1. Al2SiO4(OH)2 (space group Pnma): PBE0 volume per atom 8.1 Å3/atom
2. cubic GaSb: r2SCAN heat of formation -0.23 eV per atom [observed: formation enthalpy = -43.9 kJ/mol (298 K)]
3. ErSi (space group Cmcm): optB86b-vdW volume per atom 20.7 Å3/atom [observed: volume = 20.49 Å³/atom (diffraction)]
4. potassium red bronze (KMo3O9): BLYP (remark: it relaxed far from the starting structure) volume per atom 15.6 Å3/atom [observed: volume = 13.59 Å³/atom (diffraction)]
5. tetragonal TlInSe2: BLYP heat of formation -0.55 eV per atom
6. C15 YIr2: B3LYP heat of formation -1.01 eV per atom [observed: formation enthalpy = -178 kJ/mol (give or take 0.029, by direct-synthesis calorimetry)]
7. HgCl (space group I4/mmm): vdW-DF2 (remark: without LO-TO splitting) highest phonon wavenumber at q = 0 (without LO–TO splitting) 233 1/cm [observed: highest zone-centre phonon = 275 cm⁻¹ (Raman scattering)]
8. trirutile ZnSb2O6: r²SCAN, corrected for spin-orbit coupling theoretical min. direct gap 1.67 eV [observed: optical gap = 3.38 eV (the weak onset of a forbidden direct transition, at an unstated temperature, from a Tauc plot, on a single crystal)]
9. Cs2SO4 (space group Pnma): PBEsol maximum Gamma-point phonon wavenumber with the LO-TO correction 1128 1/cm
10. CdSnP2 chalcopyrite, lattice parameters and atomic positions from r2SCAN+rVV10: HSE06 with spin-orbit coupling theoretical bandgap energy 1.19 eV [observed: band gap = 1.2 eV]
11. YAuGe (space group P6_3mc): revTPSS unit-cell edge length a 4.424 angstrom, lattice constant c 7.231 angstrom [observed: a = 4.41, c = 7.309 Å (diffraction)]
12. perovskite GdScO3, using the r²SCAN-relaxed structure: r²SCAN with its own U and V Gd spin magnetic moment m_s 6.85 Bohr magnetons
13. Re4Si7 (space group Cm): MS2 heat of formation -0.27 eV per atom
14. cubic spinel ZnGa2O4: PBE+D3 ion-clamped dielectric constant 4.24 [observed: electronic permittivity = 3.78 (single crystal, infrared ellipsometry)]
15. BeAlSiO4(OH) (space group P21/c): r²SCAN+D3 heat of formation -2.81 eV per atom [observed: formation enthalpy = -2533 kJ/mol (euclase, 298 K)]
16. B33 ZrNi (space group Cmcm): PBE unit-cell edge length a 3.301 angstrom, lattice constant b 10.001 angstrom, lattice constant c 4.075 angstrom [observed: a = 3.268, b = 9.937, c = 4.101 Å (diffraction, on the paper's own axes)]
17. orthorhombic Ba2SiO4: PET-OMATPES (a learned potential that was trained on r²SCAN), at its own relaxed structure and not DFT's volume per atom 15.9 Å3/atom [observed: volume = 15.84 Å³/atom (diffraction)]
18. CsCuZrS3 (space group Cmcm): r2SCAN volume per atom 24.2 Å3/atom
19. cubic double perovskite Ba2ZnWO6: AM05 unit-cell edge length a 8.098 angstrom [observed: a = 8.118 Å (powder XRD)]
20. cryolite (Na3AlF6): HSE06+D3 heat of formation -3.33 eV per atom [observed: formation enthalpy = -3297 kJ/mol (cryolite, monoclinic, 298 K)]
21. galena (PbS): RPBE heat of formation -0.51 eV per atom [observed: formation enthalpy = -100.4 kJ/mol (298 K)]
22. filled skutterudite CeRu4Sb12: LDA Ce spin magnetic moment m_s 0.00 Bohr magnetons
23. antifluorite Na2O: r²SCANh theoretical min. direct gap 3.41 eV
24. tetragonal Mn2B (space group I4/mcm): revPBE volume per atom 9.1 Å3/atom [observed: volume = 9.29 Å³/atom (diffraction)]
25. GdCd4O(BO3)3 (space group Cm): rVV10 net spin moment 0.39 μB per atom
26. RuGa2 (space group Fddd): RPBE theoretical min. direct gap 0.82 eV
27. defect chalcopyrite ZnGa2S4 (space group I-4): r²SCAN+D4 unit-cell edge length a 5.281 angstrom, lattice constant c 10.339 angstrom [observed: a = 5.274, c = 10.44 Å (defect chalcopyrite, 298 K, structure uncertain)]
28. wurtzite AlN (space group P6_3mc), using the r²SCAN-relaxed structure: HSE06 with spin-orbit coupling theoretical bandgap energy 5.60 eV [observed: band gap = 6.28 eV (hexagonal, 0 K)]
29. FeSi2 (space group Cmce): BLYP volume per atom 13.1 Å3/atom [observed: volume = 12.54 Å³/atom (diffraction)]
30. rock-salt YSb (space group Fm-3m): r²SCAN0 volume per atom 29.8 Å3/atom [observed: volume = 29.28 Å³/atom (diffraction)]
31. K4Nb2S11 (space group Pca21): RPBE volume per atom 30.7 Å3/atom [observed: volume = 25.87 Å³/atom (293 K, diffraction)]
32. α-Li2IrO3: HSE06+D3 elastic constant C33 215 GPa, elastic constant C44 65.6 GPa, elastic constant C66 73.7 GPa